{"formula": "Si3C2Ge", "sg": "Cmc2_1", "xc": "PET-MAD-S 1.6 (machine-learned potential)", "V/N [Å³ per atom]": 13}
{"formula": "Fe4AsP", "sg": "P4mm", "xc": "DFT (PBE)", "net magnetic moment μ [Bohr magnetons per atom]": 0.0}
{"formula": "CdZnTe2", "sg": "P3m1", "case": "at 6 GPa", "xc": "r2SCAN+SOC", "CBM effective mass [m0]": 0.13}
{"formula": "hexagonal WN", "sg": "P-6m2", "case": "biaxial ε∥ = +2%, (0001) plane", "xc": "WC", "remark": "doubtful", "elastic strain energy [meV/atom]": 15.08}
{"formula": "BaPbO2 (barium lead oxide)", "sg": "Pma2", "case": "+3% [100] uniaxial strain", "xc": "rev-vdW-DF2", "V/N [Å³ per atom]": 20}
{"formula": "GaAlN2 (gallium aluminum nitride)", "sg": "Pmn2_1", "case": "+1.2% [100] uniaxial strain", "xc": "PET-OMat-S (machine-learned potential)", "V/N [Å³ per atom]": 11}
{"formula": "orthorhombic tridymite (SiO2)", "sg": "C2221", "case": "+2% uniaxial strain along [010]", "xc": "DFT (r2SCAN)", "remark": "doubtful", "hole effective mass mh* harmonically averaged over directions [m0]": 2.708}
{"formula": "Cs3ZnCl5 (cesium zinc chloride)", "sg": "I4/mcm", "case": "+1.5% [110] uniaxial strain", "xc": "DFT (PBEsol)", "V/N [Å³ per atom]": 33, "observed": "unstrained Cs3ZnCl5 (I4/mcm): volume 34.39 Å³/atom (292 K, diffraction)"}